Calculated properties

Sb₄O₄TeS (Cmmm) by hybrid DFT (HSE06) (remark: without LO-TO splitting) => highest zone-center phonon 450 cm⁻¹
Au₂ZnGeTe₄ (I4̄2m) by rev-vdW-DF2 => lowest optical phonon at the zone centre (negative if imaginary) -38.39 cm⁻¹
CaZn₅As₄ (P3̄m1) by hybrid DFT (HSE06) (remark: doubtful: it includes the strain energy of another functional's geometry) => formation energy -0.45 eV per atom
Y₂ScInN₄ (P4/mmm), +3% isotropic strain within the (001) plane by MACE-MPA-0 (machine-learned potential) => lowest optical phonon at the zone centre (negative if imaginary) -195.0 cm⁻¹
Ga3Al4N7 (R3m) by DFT (r2SCAN) => volume 10.8 Å³ per atom
Zr₂MnVPt₄ (Cmmm) by r2SCAN+rVV10 => magnetic moment 0.83 μB per atom
CdB2O4 (Cccm), -1.6% uniaxial strain along [100] by r2SCAN+D3(BJ)-ATM => volume 9.2 Å³ per atom
TaW₃Ni₂ (Fmm2) by DFT (LDA) => density of states within about 0.2 eV of the Fermi level 0.869 states/eV per atom
BaMg₂S₃ (Immm) by SevenNet-l3i5 (machine-learned potential) => bulk modulus 53 GPa
MgO, uniaxial strain ∥ [001]: -1% by LAK => volume 9.2 Å³ per atom; vs experiment: unstrained MgO (Fm-3m): volume 9.35 Å³/atom (300 K, diffraction)
TiNbMo₂ (Pm) by DFT-PBEsol => bulk modulus 207 GPa
RbAg₃Te₂ (P3̄m1), +0.8% isotropic strain within the (0001) plane by DFT-PBEsol => energy relative to the unstrained cell 0.339 meV/atom, mean in-plane stress, positive in tension 0.188 GPa
BaPdIn₂ (Cmcm) by DFT-PBEsol => density of states within about 0.2 eV of the Fermi level 0.668 states/eV per atom
Na₂LiAlI₄ (I4/mmm) by DFT-PBEsol => formation energy -1.06 eV per atom
AlGeTe₂ (R3̄m) by DFT-PBEsol => volume 24.8 Å³ per atom
SrCu₅ (F4̄3m) by r2SCAN+SOC => volume 15.3 Å³ per atom; vs experiment: SrCu5 (P6/mmm): volume 16.21 Å³/atom (diffraction)
Cd2HgSnS4 (Pmm2) by DFT-PBEsol (remark: doubtful) => electron effective mass 0.44 electron masses
YNiNS (R3̄m) by rVV10 => lowest optical phonon at the zone centre (negative if imaginary) -30.67 cm⁻¹
ZrSe (Cmcm) by DFT (r2SCAN) => volume 20.0 Å³ per atom
ZnAlNO (Pmc2₁) by RPA@r2SCAN => formation energy -1.73 eV per atom
YCu (P6₃/mmc) by hybrid DFT (HSE06) => volume 23.1 Å³ per atom
In₂O₃ (P6₃/mmc), external pressure of 2 GPa by hybrid DFT (HSE06) (remark: without LO-TO splitting) => highest zone-center phonon 630 cm⁻¹; vs experiment: In2O3 (cubic bixbyite, Ia-3) at ambient pressure: highest zone-centre phonon 636.2 cm⁻¹ (single crystal, 10 K, Raman spectroscopy)
NaGaS2 (P-3m1) by WC => volume 18.7 Å³ per atom
Mg₂Zn₃Se₃Te₂ (R3m) by MACE-MPA-0+D3(BJ) (machine-learned potential) => bulk modulus 50 GPa
Nb₆CN₅ (P6̄m2) by hybrid DFT (HSE06) => density of states within about 0.4 eV of the Fermi level 0.216 states/eV per atom
La₄O₄TeS (Cmmm) by DFT-PBEsol => lowest optical phonon at the zone centre (negative if imaginary) 48.10 cm⁻¹, mean electronic relative permittivity 6.400, long-wavelength refractive index (mean over directions) 2.530
ScNb2Si (P4/mmm) by hybrid DFT (HSE06) (remark: doubtful) => mean Fermi velocity 3.753 10⁵ m/s
Cs₂NbF₄ (I4/mmm) by DFT-PBEsol => lowest optical phonon at the zone centre (negative if imaginary) 31.15 cm⁻¹
PtSSe (P-3m1) by optB88-vdW (remark: doubtful: it includes the strain energy of another functional's geometry) => formation energy -0.41 eV per atom
CaMg₃C₈ (Immm) by DFT-PBEsol => electron effective mass 0.45 electron masses
GeBiSe₃ (P3̄1m) by r2SCAN+D3(BJ) => calculated band gap 0.66 eV
MoPAs (C2/m) by PET-MAD-S 1.6 (machine-learned potential) => formation energy -0.41 eV per atom